Computed values

| formula | space group | lab value | theory | result |
|---|---|---|---|---|
| CaLaAgSe2S | Cmcm | - | r2SCAN+rVV10 | ΔE(VB1–VB2) 0.07 eV |
| Ba2BiCu2S5 | C2/m | - | DFT-r2SCAN | DOS at EF 0.45 per eV per atom |
| Sc5Rh2Pt | I4/mcm | - | DFT-r2SCAN | electric field gradient Vzz at Rh -8.56 ×10²¹ V/m²; asymmetry parameter η of the Rh EFG tensor 0.16 |
| CuInHfTe2S | Cmcm | - | DFT-r2SCAN | ΔE_hull 118 meV/atom; cohesion energy 4.10 eV/atom; mass density 7.13 g cm⁻³; E_form (SOC) -0.734 eV/atom |
| La2Au6Al3 | R-3c | - | DFT-r2SCAN | width of the hyperbolic region 0.00 eV; average imaginary part of the interband relative permittivity (800–2500 nm) 50 |
| Ca3LaZn4 | P4/mmm | - | DFT-r2SCAN | 450 nm reflectance 57 %; 550 nm reflectance 59 %; 633 nm reflectance 57 %; 650 nm reflectance 59 % |
| ScHf2Ni2 | P4/mbm | - | DFT-r2SCAN | total DOS at the Fermi energy calculated with SOC 0.89 per eV per atom; E_coh (SOC) 5.40 eV/atom |
| Zr2IrZn16 | R3m | - | DFT-r2SCAN | ΔHf -0.2 eV/atom |
| NiIrSb | P4/nmm | - | DFT-r2SCAN | per-atom electron population of the occupied Sb(5p) states 3.4; centroid of the occupied Sb 5p PDOS (EF = 0) -5.40 eV |
| Cs3LaAc2O6 | C2/m | - | DFT-r2SCAN | per-atom electron population of the occupied Ac(6d) states 1.2; band center ε_6d − E_VBM of occupied Ac states -1.43 eV; per-atom electron population of the occupied Ac(5f) states 0.5; band center ε_5f − E_VBM of occupied Ac states -1.06 eV; per-atom electron population of the occupied O(2p) states 4.9; band center ε_2p − E_VBM of occupied O states -0.98 eV |
| Y2RhSn2 | C2/m | - | DFT-r2SCAN | electric field gradient Vzz at Rh 6.02 ×10²¹ V/m²; asymmetry parameter η of the Rh EFG tensor 0.60 |
| tetraphosphorus nonaoxide (P4O9) | R-3c | - | r2SCAN+rVV10 | mean Bader basin volume V_Bader of P 5.3 Å³; mean Bader basin volume V_Bader of O 15.4 Å³ |
| LaAgZnAl2 | I-4m2 | - | DFT-r2SCAN | imaginary part of the dielectric constant due to interband transitions at 0.5 eV 35; imaginary part of the dielectric constant due to interband transitions at 0.75 eV 25; imaginary part of the dielectric constant due to interband transitions at 1 eV 21; imaginary part of the dielectric constant due to interband transitions at 1.25 eV 16; imaginary part of the dielectric constant due to interband transitions at 1.5 eV 17; imaginary part of the dielectric constant due to interband transitions at 2 eV 19 |
| KBa2PaS5 | Immm | - | r2SCAN+rVV10 | dNN(Pa–S) 2.58 angstrom; dNN(Ba–S) 3.08 angstrom; dNN(K–S) 3.77 angstrom |
| defect antifluorite Li6CoO4 | - | - | r2SCAN+U | per-atom electron population of the occupied Co(3d) states 7.2; band center ε_3d − E_VBM of occupied Co states -2.75 eV; per-atom electron population of the occupied O(2p) states 5.4; band center ε_2p − E_VBM of occupied O states -2.67 eV |
| TiNb11 | Cmmm | - | DFT-r2SCAN | ⟨q_Bader⟩(Ti) 0.93 e; ⟨q_Bader⟩(Nb) -0.08 e |
| Sc2ZrIr | Pnma | - | DFT-r2SCAN | ratio of absorption cross-section to particle volume for a small sphere suspended in water at wavelengths of 400 to 700 nm 17 μm²/μm³; ratio of absorption cross-section to particle volume for a small sphere suspended in water at wavelengths of 700 to 1350 nm 5.1 μm²/μm³ |
| TlTi5Se8 | C2/m | - | DFT-r2SCAN | bare plasma frequency ωpl 1.33 eV; vF,rms 2.19 ×10⁵ m/s; ρλ 66.7 ×10⁻¹⁶ Ω m²; ħω_p,min 0.60 eV; largest principal value of ωp 2.07 eV; ρλ product along the best axis 30.5 ×10⁻¹⁶ Ω m² |
| Sr2AgAu3Al4 | P-4m2 | - | DFT-r2SCAN | elastic stiffness C11 128 GPa; elastic stiffness C12 37.7 GPa; elastic stiffness C13 68.1 GPa; elastic stiffness C33 109 GPa; elastic stiffness C44 35.3 GPa; elastic stiffness C66 24.4 GPa |
| PuBrCl3 | Cmcm | - | r2SCAN+rVV10 | ⟨q_Bader⟩(Pu) 2.19 e; ⟨q_Bader⟩(Br) -0.45 e; ⟨q_Bader⟩(Cl) -0.58 e |
| CaYIn | P63/mmc | - | DFT-r2SCAN | dNN(Y–In) 3.12 angstrom; minimum Ca–Ca interatomic distance 3.45 angstrom |
| molybdenum ditelluride (MoTe2) | Pmn21 | MoTe2 (P21/m): formation enthalpy -84 kJ/mol (powder, 298.15 K, quoted from O'Hare and Hope) | r2SCAN+rVV10 | ΔHf -0.3 eV/atom |
| AuAlTe2 | P1 | - | r2SCAN+rVV10 | ΔE(VB1–VB2) 0.52 eV |
| BaPb(CO3)2 | C2/c | - | DFT-r2SCAN | electric field gradient Vzz at C 2.93 ×10²¹ V/m²; asymmetry parameter η of the C EFG tensor 0.11 |